First-principles data

- CoRu7Mo2 [P3m1, trigonal]: DFT-HSE06 (remark: doubtful) volume 14 Å³/atom
- CoRh2MgC [P4/mmm, tetragonal]: rev-vdW-DF2 volume 12 Å³/atom
- WMn3O6 [R-3, rhombohedral]: DFT-PBEsol (remark: not the ground state) volume 12 Å³/atom; vs measured: volume 11.96 Å³/atom (diffraction)
- NaTaI6 [C2/m], -2% biaxial strain in the (010) plane: HSE06+D3 volume 39 Å³/atom
- Mo8Pd [I4/mmm]: DFT-PBEsol volume 15 Å³/atom
- MnAlB [C2/m], +3.6% biaxial strain in the (001) plane: HISS volume 10 Å³/atom
- Li2BaGeO4 [I-42m]: DFT-PBEsol volume 13 Å³/atom
- GaInSbAs [Pmm2, orthorhombic]: DFT-r2SCAN volume 29 Å³/atom
- Pt6AgAu [P4/mmm], -1.5% biaxial strain in the (001) plane: DFT-PBEsol volume 15 Å³/atom
- NaNCO [R3m, rhombohedral]: DFT-HSE06 volume 14 Å³/atom; vs measured: volume 13.93 Å³/atom (diffraction)
- FeMgRbCsH6 [P3m1, trigonal]: PET-OMat-S (machine-learned potential) volume 16 Å³/atom
- Au3Li2Ce [P4/mmm, tetragonal]: DFT-PBEsol volume 17 Å³/atom
- La2S2Te [R3m, rhombohedral]: optB88-vdW volume 32 Å³/atom
- MgSrSi [Pnma, orthorhombic]: DFT-PBEsol volume 25 Å³/atom
- HgZn3Se4 [P-4m2]: SCAN+rVV10 volume 24 Å³/atom
- Ta2O5 [C2/m, monoclinic], -1.2% axial strain in the [100] direction: SevenNet-l3i5 (machine-learned potential) (remark: doubtful: it relaxed to a cell whose proportions differ from the given one's by over 8%) volume 18 Å³/atom; vs measured: unstrained Ta2O5 (Pmmm): volume 12.73 Å³/atom (diffraction)
- Cu7In [Fm-3m]: GFN1-xTB (tight binding) volume 15 Å³/atom
- Ag [Im-3m, cubic]: WC volume 17 Å³/atom; vs measured: Ag (Fm-3m): volume 16.87 Å³/atom (diffraction)
- C10H12N2O8S2 [P-1], at 1.5 GPa: PET-OMAD-S+D3(BJ) (machine-learned potential) volume 9 Å³/atom; vs measured: C10H12N2O8S2 (P-1) at ambient pressure: volume 10.53 Å³/atom (diffraction)
- Ag2BaGeSSe3 [P1, triclinic]: DFT-r2SCAN volume 26 Å³/atom
- Al4FeSc2Ge2 [I4/mmm, tetragonal]: HISS volume 17 Å³/atom
- InAlGa4N6 [Cmmm, orthorhombic], -1.6% axial strain in the [001] direction: rev-vdW-DF2 volume 10 Å³/atom
- GaScAg4B2S8 [C2, monoclinic]: MACE-MPA-0 (machine-learned potential) volume 20 Å³/atom
- Y2AuCd [Fm-3m]: PET-MAD-S 1.6 (machine-learned potential) volume 24 Å³/atom
- Ag2S3 [R-3m]: r2SCAN+D4 volume 18 Å³/atom
- Mn2N [P-31m, trigonal], 120-degree spin ordering: WC (remark: doubtful) volume 10 Å³/atom
- NiNb2 [Cmmm, orthorhombic], ordered, space group Cmmm: DFT-r2SCAN volume 15 Å³/atom
- Hg2Mg2S3Se [R-3m, rhombohedral]: MS0 volume 20 Å³/atom
- Ga4Fe2Sc [I4/mmm, tetragonal], P = 8 GPa: DFT-PBEsol volume 13 Å³/atom
- Zn5Cd3S4Se4 [P3m1, trigonal]: DFT-HSE06 volume 24 Å³/atom
- ZnHg2SeTe2 [P3m1, trigonal], P = 4 GPa: r2SCAN+D3(BJ) volume 28 Å³/atom
- AgInSb [I4mm]: HSE03 volume 24 Å³/atom